DFT results

MgAs$_{2}$O$_{6}$ in P$\bar{3}$1m
functional: r2SCAN meta-GGA
elastic constant C33: 201.1 GPa
elastic constant C44: 65.11 GPa
Poisson's ratio (Hill average): 0.251
longitudinal speed of sound in a polycrystal: 7.467 km/s
transverse speed of sound in a polycrystal: 4.305 km/s
elastic Debye temperature: 661.9 K

Pt$_{3}$Sn$_{2}$S$_{5}$Se$_{5}$ in P3m1, external pressure of 4 GPa
functional: r2SCAN+D3(BJ)
density of states within about 0.4 eV of the Fermi level: 0.109 states/eV per atom

MgCu2-type Pt$_{2}$Yb
functional: r2SCAN-L
remark: 4f levels left out
theoretical band gap: 0.00 eV

Ga$_{3}$Ba$_{3}$Si$_{2}$SbO$_{14}$ in P321
functional: r2SCAN meta-GGA
theoretical band gap: 4.22 eV

Y$_{3}$Ba$_{7}$S$_{2}$ in Cmmm
functional: r2SCAN meta-GGA
theoretical band gap: 0.00 eV

FeLu$_{3}$O$_{6}$ in Cmc2$_{1}$
functional: WC
theoretical band gap: 1.33 eV

Co$_{6}$Mn$_{5}$Ge in Immm
functional: DFT (PBEsol)
formation energy: -0.07 eV/atom

Sn$_{3}$Hf$_{2}$Te$_{10}$ in C2/m
functional: rev-vdW-DF2
density of states within about 0.4 eV of the Fermi level: 0.583 states/eV per atom

SnAg$_{2}$MgSe$_{4}$ in I$\bar{4}$2m, biaxial ε$_{∥}$ = -0.75%, (110) plane
functional: HSE06 hybrid DFT
lattice constant a: 5.942 Å
lattice constant c: 12.40 Å
density: 5.119 g/cm³
mean distance to the nearest neighbour: 2.577 Å
shortest distance from Se to its first shell of neighbours: 2.544 Å
longest distance from Se to its first shell of neighbours: 2.653 Å

In$_{2}$PtIrMg$_{4}$ in P$\bar{6}$m2
functional: DFT-LDA
volume: 18.7 Å³/atom

MnTe in P4$_{2}$/mnm
functional: DFT (PBEsol)
remark: not the ground state
volume: 31.9 Å³/atom
experiment: MnTe (P63/mmc): volume 25.08 Å³/atom (diffraction)

Cd$_{2}$CuV in P4/mmm
functional: N12
remark: not the ground state
net magnetic moment: 0.49 μB/atom

CoCa$_{4}$Se$_{5}$ in R$\bar{3}$m
functional: r2SCAN meta-GGA
volume: 24.3 Å³/atom

TaVS4 in C2/m
functional: rVV10
mean distance from the Ta site to its 6 nearest neighbours: 2.475 Å

Sc$_{2}$Cu$_{2}$YTe$_{2}$O$_{4}$ in I4/mmm
functional: SG4
density of states within about 0.4 eV of the Fermi level: 0.137 states/eV per atom

HgInGa4S8 in P-42m
functional: r2SCAN meta-GGA
density: 4.303 g/cm³
mean distance to the nearest neighbour: 2.348 Å
lattice constant a: 5.226 Å
lattice constant c: 12.02 Å
mean distance from the S site to its 3 nearest neighbours: 2.408 Å

CaTlSbBr$_{6}$ in P312
functional: DFT-LDA
remark: doubtful: it includes the strain energy of another functional's geometry
formation energy: -1.39 eV/atom

B2 GaRu
functional: SCAN
volume: 13.3 Å³/atom
experiment: volume 13.64 Å³/atom (diffraction)

CsLaSn2O6 in P4/mmm, -1% uniaxial strain along [001]
functional: PBE0@PBE
theoretical smallest direct gap: 3.747 eV

HfZnO$_{3}$ in Amm2
functional: SOGGA
theoretical band gap: 2.42 eV

Mo$_{2}$Se in P$\bar{3}$m1
functional: r2SCAN meta-GGA
density of states within about 0.2 eV of the Fermi level: 0.783 states/eV per atom

WSn4C5 in P3m1
functional: DFT (PBEsol)
density of states within about 0.2 eV of the Fermi level: 0.231 states/eV per atom

V$_{2}$WS$_{4}$Se$_{2}$ in P$\bar{6}$m2
functional: mBEEF
net magnetic moment: 0.23 μB/atom

CTe$_{2}$ in Pbcn
functional: PET-MAD-S 1.6+D3(BJ) (machine-learned potential)
lowest optical phonon at the zone centre (negative if imaginary): 19.27 cm⁻¹